Calculated properties

Task: estimate the PBE result for ordered Ga₀.₅Al₀.₅Sb (010) (Pmc2₁, orthorhombic) (slab thickness = 22.7 Å).
Answer: average nearest-neighbour interatomic distance 2.679 Å, extent of the slab's atomic coordinates along the surface normal 20.82 Å and closest atom–atom distance 2.617 Å

Task: estimate the PBEsol result for GaPtCa (010) (Pnma, orthorhombic) (slab thickness = 8.8 Å).
Answer: workfunction 3.6 eV

Q: What does revPBE+D3(BJ) give for ordered CaCd₃Si₀.₅Ge₀.₅ (P4mm, tetragonal) (remark: doubtful: it includes the strain energy of another functional's geometry)?
A: The heat of formation is -0.1 eV atom⁻¹.

Q: What does PBEsol give for C_N (next to 2 Al and 2 In) in ordered In₀.₄Ga₀.₄Al₀.₂N (Imm2, orthorhombic) (10% C substitution) (remark: doubtful: the moment doesn't fit the electron count, so bands are partly filled on this k-mesh)?
A: The total spin magnetic moment of the cell is 0.867 Bohr magnetons and the largest on-site spin moment is 0.247 Bohr magnetons.

Task: estimate the PBE+D3(BJ) result for GaP (110) (slab thickness = 3.8 Å).
Answer: calculated smallest direct gap 2.048 eV
Experimentally, bulk GaP (zincblende, F-43m) has a smallest direct gap of 2.78 eV (300 K, at zone centre).

Task: estimate the SevenNet-0+D3(BJ) (machine-learned potential) result for InGa5P5As (P3m1).
Answer: heat of formation -0.3 eV atom⁻¹

Task: estimate the PBEsol result for AlN (101̄0) (slab thickness = 8.1 Å).
Answer: valence band maximum below the vacuum level 5.7 eV
In experiments on AlN (P63mc), the ionisation energy is 9.5 eV (air-exposed epitaxial film, unchanged after sputter and anneal, synchrotron ARUPS).

Q: What does PBEsol give for scotlandite (PbSO₃)?
A: The V/N is 14 Å3/atom.
Measurements on it find a volume of 14.77 Å³/atom (diffraction).